* ordered Mg<sub>0.25</sub>Cd<sub>1.75</sub>Si (#215): DFT (r2SCAN) volume 21.8 Å³/atom
* arsenic selenide (#62): rev-vdW-DF2 volume 24.3 Å³/atom; vs experiment: As2Se3 (P21/c): volume 25.93 Å³/atom (diffraction)
* rock-salt SnSe (Fm-3m): MACE-MPA-0 (machine-learned potential) volume 27.6 Å³/atom; vs experiment: volume 27.27 Å³/atom (diffraction)
* zinc cyanamide (#166): hybrid DFT (HSE06) volume 10.8 Å³/atom; vs experiment: ZnCN2 (I-42d): volume 13.16 Å³/atom (293 K, diffraction)
* In<sub>2</sub>SnO<sub>5</sub> (#63): r²SCAN+rVV10 volume 14.0 Å³/atom
* Pt<sub>2</sub>NiTe<sub>6</sub> (#162): AM05 volume 24.1 Å³/atom
* PdPt2NiS8 (C2/m): HSE06+D3 volume 19.1 Å³/atom
* BaS<sub>6</sub> (#15): DFT (r2SCAN) volume 27.8 Å³/atom